Calculated properties

compound & symmetry & system & method & remark & result & observed \\
\hline
Pd$_{3}$Co$_{4}$Fe & I4/mmm, tetragonal & - & PBEsol & - & density 10.36 g/cm³; mean distance to the nearest neighbour 2.563 Å; lattice constant a 3.671 Å; lattice constant c 14.53 Å; mean distance from Co to its 12 nearest neighbours 2.587 Å & - \\
Mg$_{2}$CaS$_{3}$ & P$\bar{3}$m1, trigonal & - & SCAN & - & electron effective mass 0.49 electron masses & - \\
MoNbC$_{2}$ & P6$_{3}$/mmc, hexagonal & - & r2SCAN & - & formation energy -0.10 eV per atom & - \\
TaZn$_{2}$N$_{3}$ & Cmc2$_{1}$, orthorhombic & - & DD-PBE0 & - & calculated band gap 3.37 eV & TaZn2N3 (alloy, P63mc): band gap 2.4 eV (film, UV-Vis absorption) \\
inverse Heusler AlNiFe$_{2}$ & - & - & PBEsol & - & density 7.239 g/cm³; mean distance to the nearest neighbour 2.450 Å; lattice constant a 5.658 Å; mean distance from Al to its 8 nearest neighbours 2.450 Å & a = 5.778 Å (inverse Heusler, Hg2CuTi type, XRD refinement) \\
CdMgC$_{3}$ & P2/m, monoclinic & superlattice, 1/1 stacking & PBEsol & - & onset of strong absorption (10 per μm) 1.670 eV; reflectance at 589 nm 36.73 %; refractive index at 589 nm 3.650; extinction coefficient at 589 nm 1.205; refractive index at 193 nm 1.797; extinction coefficient at 193 nm 1.536 & - \\
V$_{2}$Zr$_{2}$GeSi & P4mm, tetragonal & - & PBEsol & - & formation energy -0.77 eV per atom & - \\
AuIn2Sn2Sb & P2/m & 1 + 1 superlattice & LDA & - & density of states within about 0.4 eV of the Fermi level 0.420 states/eV per atom & - \\
NiRh$_{2}$Ta & Amm2, orthorhombic & - & r2SCAN & doubtful: the average over energy may be far from the value at the Fermi level itself, and can even change the other way & density of states within about 0.4 eV of the Fermi level 0.685 states/eV per atom & - \\
NaTmS2 & R-3m & - & MACE-MPA-0 (machine-learned potential) & - & volume 22.5 Å³ per atom & volume 21.88 Å³/atom (293 K, diffraction) \\
HgZnAg$_{2}$Pd$_{4}$ & Pmma, orthorhombic & superlattice, 2/2 stacking & PBEsol & - & formation energy -0.24 eV per atom & - \\
Pb$_{2}$AuPdY$_{4}$ & P$\bar{1}$, triclinic & superlattice, 2/2 stacking & r2SCAN & - & volume 26.2 Å³ per atom & - \\
BiZnBaH & P3m1, trigonal & - & PBEsol & - & hole mass (harmonic mean over directions) 0.073 m_e & - \\
MnCaO$_{2}$ & Pmmm, orthorhombic & superlattice, 3/3 stacking & PBEsol & - & volume 12.1 Å³ per atom & - \\
ordered In$_{2}$Te$_{0.5}$S$_{0.5}$ & C2/m, monoclinic & superlattice, 2/2 stacking & PET-MAD-S 1.6 (machine-learned potential) & - & formation energy -0.32 eV per atom & - \\
InPtSi & P4/nmm, tetragonal & - & r2SCAN-L & doubtful: it includes the strain energy of another functional's geometry & formation energy -0.41 eV per atom & - \\
Ni$_{6}$PdCoGe$_{4}$ & P4mm, tetragonal & superlattice, 2/2 stacking & PBEsol & - & formation energy -0.33 eV per atom & - \\
NiSiGe & P4/mmm & 2 + 2 superlattice & HSE06 & - & bulk modulus 137 GPa & - \\
La$_{6}$LuYO$_{2}$ & Pmma, orthorhombic & superlattice, 2/2 stacking & PBEsol & - & volume 26.2 Å³ per atom & - \\
AgYO$_{2}$ & P6$_{3}$/mmc, hexagonal & - & HSE06 & - & formation energy -2.43 eV per atom & - \\
Ag2AlGaO4 & P-3m1 & 1 + 1 superlattice & r2SCAN & - & formation energy -1.83 eV per atom & - \\
Cu$_{2}$MgCa & P4/mmm, tetragonal & - & PET-OMat-S (machine-learned potential) & - & formation energy -0.07 eV per atom & - \\
KCsCAs$_{2}$ & C2/m, monoclinic & superlattice, 2/2 stacking & HSE06 & - & volume 37.4 Å³ per atom & - \\
Zn4TeSSe2 & I-4 & 1 + 1 superlattice & PET-OMat-S (machine-learned potential) & - & shear modulus (Hill average) 26.83 GPa; Young's modulus (Hill average) 69.07 GPa; highest zone-centre vibration of the computed cell 265.4 cm⁻¹; Poisson's ratio (Hill average) 0.287; longitudinal speed of sound in a polycrystal 4.247 km/s; transverse speed of sound in a polycrystal 2.320 km/s & - \\